Computed values

| Crystal | Space group | Case | Functional | Remark | Result | lab value |
|---|---|---|---|---|---|---|
| UAsS(100) surface | P4/nmm, tetragonal | d<sub>slab</sub> = 7.6 Å | DFT-PBEsol | - | DOS within ~0.2 eV of E<sub>F</sub> 2.031 states/eV per atom; spin polarisation near the Fermi level 78.80 %; maximum local spin moment 1.764 Bohr magnetons | - |
| LaRuPd<sub>2</sub>Al<sub>4</sub> | R-3m, rhombohedral | neutral nitrogen at an interstitial site (N<sub>i</sub>), pure-element reservoirs, 32-atom supercell | DFT-PBEsol | - | formation energy E<sub>f</sub> -1.40 eV | - |
| ScAgSe<sub>2</sub>(100) surface | P2<sub>1</sub>2<sub>1</sub>2<sub>1</sub>, orthorhombic | d<sub>slab</sub> = 9.9 Å | MACE-MPA-0+D3(BJ) (machine-learned potential) | - | specific surface energy 0.80 J/m² | - |
| Cu3AsS4 | P-43m | Sc substituting for Cu, 1 in 12 | DFT (LDA) | - | DOS within ~0.4 eV of E<sub>F</sub> 0.377 states/eV per atom | - |
| anti-Ruddlesden-Popper Na<sub>4</sub>OI<sub>2</sub>(100) surface | - | d<sub>slab</sub> = 4.6 Å | DFT-PBEsol | - | E<sub>vac</sub> − E<sub>VBM</sub> 4.42 eV | - |
| Co<sub>3</sub>OsGa | Cm, monoclinic | - | DFT-PBEsol | - | net magnetic moment μ 0.09 μB/atom | - |
| La<sub>5</sub>Ag<sub>4</sub>Al | P4/mmm, tetragonal | - | DFT-PBEsol | - | B<sub>0</sub> 57 GPa | - |
| Fe<sub>3</sub>Co<sub>2</sub>Ni<sub>3</sub>(110) surface | P4mm, tetragonal | d<sub>slab</sub> = 6.9 Å | EAM (force field) | - | specific surface energy 1.80 J/m² | - |
| Nb<sub>2</sub>Al<sub>3</sub>(100) surface | C2/m, monoclinic | d<sub>slab</sub> = 10.4 Å | DFT (r2SCAN) | - | specific surface energy 1.87 J/m² | - |
| AlB2-type ScB2 | P6/mmm | Pb substituting for Sc, 6.25% Pb | r2SCAN-L | - | DOS within ~0.4 eV of E<sub>F</sub> 0.280 states/eV per atom | - |
| BaPtGaSn<sub>2</sub> | I4mm, tetragonal | - | DFT (LDA) | - | formation enthalpy -0.74 eV atom⁻¹ | - |
| NiAl<sub>12</sub> | Im-3, cubic | - | r2SCAN+rVV10 | - | calculated energy band gap 0.00 eV | - |
| TiSn<sub>2</sub>TaS<sub>8</sub> | P2/m, monoclinic | isolated sheet, number of layers: 2 | HSE06+D3(BJ) | doubtful | DOS within ~0.2 eV of E<sub>F</sub> 0.123 states/eV per atom | - |
| Sr4CaAl9 | R-3m | neutral O interstitial, 28-atom cell | SCAN+rVV10 | - | DOS within ~0.4 eV of E<sub>F</sub> 0.382 states/eV per atom | - |
| Ti2ZnGe3 | Amm2 | (010) surface, 5.5 Å film | AM05 | doubtful: it includes the strain energy of another functional's geometry | specific surface energy 2.13 J/m² | - |
| SnS | I4/m | (100) surface, 11.1 Å film | HISS | - | calculated smallest direct gap 2.372 eV | bulk SnS (orthorhombic puckered-layer (Pmcn), Pnma): smallest direct gap 1.28 eV (300 K, polarized reflection/transmission) |
| Y<sub>4</sub>Sb<sub>3</sub>Bi | Pm-3m, cubic | arsenic on the bismuth site (As<sub>Bi</sub>), 1-in-4 replacement | rev-vdW-DF2 | doubtful: it includes the strain energy of another functional's geometry | substitution energy -1.16 eV | - |
| IrRhCo<sub>2</sub>(100) surface | I-4m2, tetragonal | d<sub>slab</sub> = 7.2 Å | DFT (r2SCAN) | - | work function φ 4.70 eV | - |
| SrYBS<sub>4</sub> | P2<sub>1</sub>/m, monoclinic | neutral sulfur vacancy (V<sub>S</sub>) (site 2 of 3), pure-element reservoirs, 28-atom supercell | r2SCAN+D3(BJ)-ATM | - | formation energy E<sub>f</sub> 4.18 eV | - |
| Y<sub>5</sub>Al<sub>3</sub>C<sub>4</sub> | P4/mbm, tetragonal | boron on the carbon site (B<sub>C</sub>) (next to 2 Al), 12.5% B substitution | DFT (LDA) | - | DOS within ~0.4 eV of E<sub>F</sub> 0.378 states/eV per atom | - |
| Pb2TiNbO6 | P4/mmm | Bi substituting for Pb, 1 in 8 | OFR2 | - | DOS within ~0.4 eV of E<sub>F</sub> 0.336 states/eV per atom | - |
| SrNi<sub>2</sub>Ge(11-20) surface | R-3m, rhombohedral | d<sub>slab</sub> = 6.1 Å | hybrid DFT (HSE06) | - | work function φ 3.15 eV | - |
| Hf<sub>2</sub>S | P-3m1, trigonal | - | DFT (r2SCAN) | - | volume per atom 19.3 Å³ per atom | - |
| Sr<sub>2</sub>TiPtO<sub>6</sub>(100) surface | I4/m, tetragonal | d<sub>slab</sub> = 5.5 Å | DFT (r2SCAN) | - | specific surface energy 1.27 J/m² | - |